Calculations on C8H6Se2 [P21/c] with DFT-LDA yield a volume of 11.1 Å³ per atom.
With r2SCAN+SOC, we obtain for Ag6La2Ca [No. 191] (under uniaxial strain of -2.4% in the [11-20] direction, other dimensions fixed) a density of states within about 0.2 eV of the Fermi level of 0.689 states/eV per atom.
Calculations on GaLuB2O6 [No. 148] (+3% (0001) biaxial strain, out-of-plane dimension fixed) with DFT (PBEsol) yield a hole mass (harmonic mean over directions) of 2.018 m_e, an energy relative to the unstrained cell of 24.31 meV/atom and a mean in-plane stress, positive in tension of 12.83 GPa.
With HSE06 hybrid DFT, we obtain for Bi2Te3 [No. 43] a theoretical band gap of 0.62 eV. In the lab, Bi2Te3 (rhombohedral tetradymite, R-3m) shows a band gap of 0.15 eV (spectroscopy).
Calculations on InCs2Cl5 [No. 123] (-1% [100] uniaxial strain) with HSE06 hybrid DFT yield a theoretical band gap of 4.37 eV.
Calculations on C14H24Ge2 [C2/m] with r2SCAN+D3(BJ) yield a theoretical smallest direct gap of 4.904 eV.
With r2SCAN meta-GGA, we obtain for an isolated sheet of CdBr2 (uniaxially strained in-plane by -1%, normal to a shortest lattice vector) an electron affinity of 3.66 eV.
Calculations on TiHfSr2O6 [No. 87] with MACE-MPA-0 (machine-learned potential) yield a volume of 13.1 Å³ per atom.